| Compound | Symmetry | Case | expt. | Method | Remark | Result |
|---|---|---|---|---|---|---|
| orthorhombic Fe5 V1 | Cmmm, No. 65 | - | - | DFT-PBEsol | doubtful | cell volume per atom 11.1 Å³/atom |
| tetragonal Al1 Co2 Pd2 Ti2 Zn1 | P4̄m2, No. 115 | - | - | DFT-PBEsol | - | cell volume per atom 13.2 Å³/atom |
| hexagonal Pt2 Y1 Zn3 | P6/mmm, No. 191 | - | - | PET-OMat-S (machine-learned potential) | - | modulus of rigidity (Hill average) 47.10 GPa; E_VRH 124.7 GPa; elastic modulus C11 171.9 GPa; elastic modulus C12 83.72 GPa; elastic modulus C13 83.03 GPa; elastic modulus C33 227.3 GPa |
| rhombohedral Ac1 Bi1 Cd2 O6 | R3, No. 146 | (0001)-plane biaxial strain: -3.6%, cell clamped out of plane | - | mBJ | - | harmonic mean of the directional hole effective masses 2.822 m_e |
| monoclinic Al7 Ni1 Rh2 Ru4 | C2/m, No. 12 | 6 GPa | - | DFT-PBEsol | - | cell volume per atom 12.6 Å³/atom |
| rhombohedral Co9 Ta2 Ti1 | R3m, No. 160 | - | - | DFT (LDA) | - | cell volume per atom 11.0 Å³/atom |
| tetragonal Ag2 Ge1 S4 Zn1 | I4̄2m, No. 121 | - | a = 5.75, c = 10.343 Å (tetragonal); Ag2 Ge1 S4 Zn1 (tetragonal): density 4.6799 g/cm³ (calculated from X-ray lattice parameters) | DFT-r2SCAN | - | volumetric mass density 4.673 g/cc; mean distance to the closest neighbouring atom 2.329 Å; a 5.322 Å; unit-cell parameter c 12.10 Å; average nearest-neighbor distance at the 4-coordinate S site 2.419 Å |
| monoclinic C₂H₅Cl | P2₁/c, No. 14 | 3 GPa | C2H5Cl (P21/c) at ambient pressure: volume 11.05 Å³/atom (120 K, diffraction) | r2SCAN+D4 | - | cell volume per atom 8.5 Å³/atom |
| tetragonal Bi2 Se2 Sn1 Te2 | I4̄m2, No. 119 | - | - | DFT-r2SCAN | - | volumetric mass density 7.080 g/cc; mean distance to the closest neighbouring atom 2.998 Å; a 6.160 Å; unit-cell parameter c 11.74 Å; average nearest-neighbor distance at the 6-coordinate Bi site 3.069 Å |
| trigonal B2 Hf3 N1 | P3̄m1, No. 164 | - | - | DFT-r2SCAN | - | density of states within about 0.2 eV of the Fermi energy 0.249 states/eV per atom |
| CsBe4Sb3 | P4/mmm | - | - | LDA (VWN) | - | computed energy gap 0.00 eV |
| rutile GeO₂ | - | under uniaxial strain of +1% in the [100] direction, other dimensions fixed | unstrained GeO2 (rutile, P42/mnm): band gap 4.6 eV (single crystal, spectroscopic ellipsometry) | GW (G0W0 from PBE) | - | computed energy gap 3.49 eV |
| rocksalt CsH | - | - | bulk modulus 8 GPa (NaCl structure) | r2SCAN+rVV10 | - | bulk modulus 11 GPa |
| Y3Ga5O12 | Ia-3d | - | density 5.79 g/cm³ (single crystal), a = 12.27 Å (garnet) | DFT-r2SCAN | - | volumetric mass density 5.788 g/cc; mean distance to the closest neighbouring atom 1.934 Å; a 12.28 Å; d_avg (Ga site to first-shell neighbours) 1.918 Å |
| tetragonal Cu1 In1 Pd2 | P4/mmm, No. 123 | - | - | MACE-MPA-0 (machine-learned potential) | - | bulk modulus 129 GPa |
| NiZrGeAs | P4/nmm | - | - | DFT-PBEsol | - | density of states within about 0.2 eV of the Fermi energy 0.765 states/eV per atom; spin polarization near E_F -15.91 %; largest local spin magnetic moment μ_spin 0.117 μ_B |